Simulation summary

## B3 magnesium telluride, (1 1 0) surface plane, film thickness 11.5 Å
HSE06@PBE results
electron affinity: 3.06 eV

## InTeI (space group No. 14), freestanding sheet, 1L
r2SCAN+D3(BJ) results
electron affinity: 4.41 eV

## ordered In₀.₅Ga₀.₅Se (space group No. 160), freestanding sheet, 3 layers thick
PBE+D3 results
remark: doubtful
electron affinity: 4.37 eV

## wurtzite magnesium oxide, (101̄0) surface plane, film thickness 14.3 Å
HSE06@PBE results
electron affinity: 2.20 eV
measured: MgO (rocksalt, Fm-3m): electron affinity = 0.85 eV (300 K)

## InSb (indium antimonide), (110) thin film, approx. thickness 11 Å, As instead of the outermost Sb
DFT-r2SCAN results
electron affinity: 4.06 eV

## Cd2HgSTe2 (space group Imm2), (010) surface, 4.5 Å film
DFT-r2SCAN results
electron affinity: 4.15 eV

## ordered Sb₂S₁.₅Te₁.₅ (space group No. 8), freestanding sheet, 2 layers thick
PBE+D3 results
remark: doubtful
electron affinity: 5.51 eV

## 2H-aluminum phosphide, (112̄0) surface plane, film thickness 3.9 Å
DFT (LDA) results
electron affinity: 4.02 eV

## ordered GaSe₀.₈₇₅S₀.₁₂₅ (space group No. 8), freestanding sheet, 2 layers thick
DFT (LDA) results
remark: doubtful
electron affinity: 4.32 eV

## gamma-indium monoselenide (space group No. 160), freestanding sheet, 3 layers thick
PBE0@PBE results
electron affinity: 4.22 eV
measured: InSe (layered, R3m): electron affinity = 4.45 eV (few layers)

## InGa2As2Sb (space group P3m1), (11-20) surface, 4.3 Å film
HSE06+D3(BJ) results
electron affinity: 3.45 eV

## ordered Mo₀.₂₅W₀.₇₅Te₂, freestanding sheet
DFT-HSE06 results
electron affinity: 3.35 eV

## marshite (copper iodide), (1 1 0) surface plane, film thickness 10.6 Å
PBE+D3(BJ) results
electron affinity: 3.12 eV
measured: CuI (F-43m): electron affinity = 3 eV

## BAs (boron arsenide) (space group No. 42), freestanding sheet, 1L
DFT-HSE06 results
electron affinity: 4.03 eV

## ScInAl2N4 (space group P3m1), (11-20) surface, 5.0 Å film
DFT-PBEsol results
electron affinity: 3.57 eV

## InScLi₂O₄ (space group No. 119), (1 0 0) surface plane, film thickness 10.6 Å
DFT-HSE06 results
electron affinity: 2.10 eV

## AlAs (aluminum arsenide), (110) thin film, approx. thickness 12 Å, P instead of the outermost As
DFT-r2SCAN results
electron affinity: 4.26 eV

## Bi₂O₂Se (bismuth oxyselenide) (space group No. 139), (1 0 1) surface plane, film thickness 11.2 Å
DFT (LDA) results
electron affinity: 3.47 eV

## BiAs (bismuth arsenide) (space group No. 160), (112̄0) surface plane, film thickness 16.7 Å
DFT-HSE06 results
electron affinity: 4.43 eV

## ZrSSe, freestanding sheet
DFT-PBEsol results
remark: doubtful
electron affinity: 5.18 eV

## PbSO3 (space group P21/m), (010) surface, 8.0 Å film
DFT-PBEsol results
electron affinity: 3.46 eV

## NaI (sodium iodide) (space group No. 225), (1 1 0) surface plane, film thickness 4.5 Å
DFT-PBE results
electron affinity: 2.30 eV
measured: NaI (Fm-3m): electron affinity = 1.5 eV

## PbSnSSe (space group R3m), (11-20) surface, 4.3 Å film
DFT-PBE results
electron affinity: 3.30 eV

## BiSbI6 (space group P312), sheet, 1 layer
r2SCAN+D3(BJ) results
electron affinity: 3.85 eV

## ordered K₀.₅Na₀.₅I (space group No. 166), (112̄0) surface plane, film thickness 4.7 Å
PBE+D4 results
electron affinity: 1.98 eV

## β-zinc pyrovanadate (space group No. 12), (1 1 0) surface plane, film thickness 15.1 Å
DFT-PBEsol results
electron affinity: 5.26 eV

## InTe (indium monotelluride) (space group No. 160), freestanding sheet, 1L
PBE+D3(BJ) results
electron affinity: 3.86 eV

## InAl3N4 (space group Cm), (010) surface, 4.8 Å film
HSE06@PBE results
electron affinity: 3.77 eV

## alpha-copper indium diselenide, (1 1 0) surface plane, film thickness 8.2 Å
revPBE+D3 results
electron affinity: 4.16 eV
measured: CuInSe2 (I-42d): electron affinity = 4.58 eV

## SnLi₂N₂ (space group No. 164), (101̄1) surface plane, film thickness 7.5 Å
HSE06@PBE results
electron affinity: 1.93 eV

## ZnHgSeTe (space group No. 160), (112̄0) surface plane, film thickness 6.5 Å
rSCAN results
electron affinity: 4.27 eV

## Zn₂Ca₂S₃Se (space group No. 156), (112̄0) surface plane, film thickness 10.4 Å
DFT (LDA) results
electron affinity: 3.17 eV